## Ru₂Rh₃Al₅ in No. 123
MACE-MPA-0 (machine-learned potential) results
arithmetic mean of the Voigt and Reuss shear moduli: 127.2 GPa
polycrystalline Young's modulus (Hill): 315.4 GPa
elastic stiffness constant C11: 378.2 GPa
elastic stiffness constant C12: 117.4 GPa
elastic stiffness constant C13: 109.0 GPa
elastic stiffness constant C33: 391.6 GPa

## ZrV₂N in No. 129
PET-OMAD-S (machine-learned potential) results
remark: without LO-TO splitting
highest-frequency Γ mode without LO–TO splitting: 548 cm⁻¹

## Mg4RhAg in P4/mmm, at 1.5 GPa
DFT (r2SCAN) results
density of states within about 0.2 eV of the Fermi energy: 0.264 states/eV per atom

## SrPdCuGe₂ in No. 119
DFT-PBEsol results
elastic stiffness constant C33: 124.1 GPa
elastic stiffness constant C44: 36.54 GPa
Poisson's ratio from the Hill-averaged bulk and shear moduli: 0.321
aggregate compressional wave velocity VP: 4.300 km s⁻¹
polycrystalline transverse sound velocity: 2.208 km s⁻¹
Debye temperature ΘD from the average sound velocity: 277.0 K

## MnCo2Bi in Immm
hybrid DFT (HSE06) results
density of states within about 0.4 eV of the Fermi energy: 0.544 states/eV per atom
spin polarisation of the electronic states near the Fermi level: -60.93 %
maximum site-projected spin moment: 4.061 Bohr magnetons

## Al₃B₃As₄Sb₂ in No. 156, (0001) biaxial strain, ε = +1.5%
r²SCAN+SOC results
energy difference ΔE with respect to the unstrained lattice: 4.904 meV/atom
⟨σ∥⟩ (tension positive): 2.547 GPa

## ordered BeTe₀.₇₅Se₀.₂₅ in No. 38, (010) biaxial strain, ε = +1%
hybrid DFT (HSE06) results
computed smallest direct gap: 2.603 eV
energy difference ΔE with respect to the unstrained lattice: 1.486 meV/atom
⟨σ∥⟩ (tension positive): 1.071 GPa

## InS in Pnnm, -1.2% biaxial strain in the (100) plane
DFT (r2SCAN) results
computed smallest direct gap: 2.212 eV
measured: unstrained InS (Pnnm): smallest direct gap = 2.45 eV (single crystal, 290 K, electroreflectance)

## BaSrCu3O5 in Amm2
DFT-PBEsol results
remark: without LO-TO splitting
highest-frequency Γ mode without LO–TO splitting: 601 cm⁻¹

## SrF₂ (strontium difluoride) in No. 136
DFT-PBEsol results
total energy relative to the CaF₂-type structure: 111.1 meV/atom

## Ag₃VO₄ (silver orthovanadate) in No. 44
hybrid DFT (HSE06) results
computed smallest direct gap: 1.594 eV

## Hf3TiC2Ge2 in P3m1
HSE03 results
remark: doubtful
density of states within about 0.2 eV of the Fermi energy: 0.291 states/eV per atom

## CuSc₂AsS₂ in No. 119
N12 results
Debye temperature ΘD from the average sound velocity: 211.6 K

## Nb₅Pt₃ in No. 65
WC results
computed bandgap: 0.00 eV

## Cs₂CaMnBr₆ in No. 164
DFT (r2SCAN) results
min. optical phonon freq. at Γ (imag. as negative): 30.36 cm⁻¹

## SrGeSSe in No. 123
DFT (r2SCAN) results
cell volume per atom: 25.8 A^3/atom